Calculations on full-Heusler Ni$_2$NbGa with PBE+D3 yield a ΔH$_f$ of -0.38 eV per atom.

Calculations on alpha-VIr [Cmmm] with MS2 yield a spin contribution to the V magnetic moment of 0.42 Bohr magnetons.

Calculations on rhombohedral K$_2$Ca(CO$_3$)$_2$ [R$\bar{3}$m] with optB86b-vdW yield a volume per atom of 13.6 Å³ per atom. Experimentally, K2Ca(CO3)2 (R-3m) has a volume of 13.76 Å³/atom (diffraction).

Calculations on B20 RuGe [P213] with optB86b-vdW yield a ΔH$_f$ of -0.26 eV per atom.

Calculations on CaCu5-type LaNi5 [P6/mmm] with optB86b-vdW yield a K$_0$ of 146 GPa. Measurements on LaNi5 (P6/mmm) find a bulk modulus of 137.4 GPa (ultrasound).

With BLYP, we obtain for orthorhombic praseodymium lutetium selenide (PrLuSe$_3$) [Cmcm] a ΔH$_f$ of -1.90 eV per atom.

With HSEsol, we obtain for tetragonal Nd$_4$InSbS$_9$ [P4$_3$2$_1$2] a ΔH$_f$ of -1.75 eV per atom.

With PBE+D3, we obtain for RhSb3 [Im-3] a polycrystalline shear modulus G of 55.0 GPa, a polycrystalline elastic modulus E of 139 GPa, a ν$_{iso}$ of 0.263, a C11 of 189 GPa, a C12 of 52.2 GPa and a C13 of 52.2 GPa.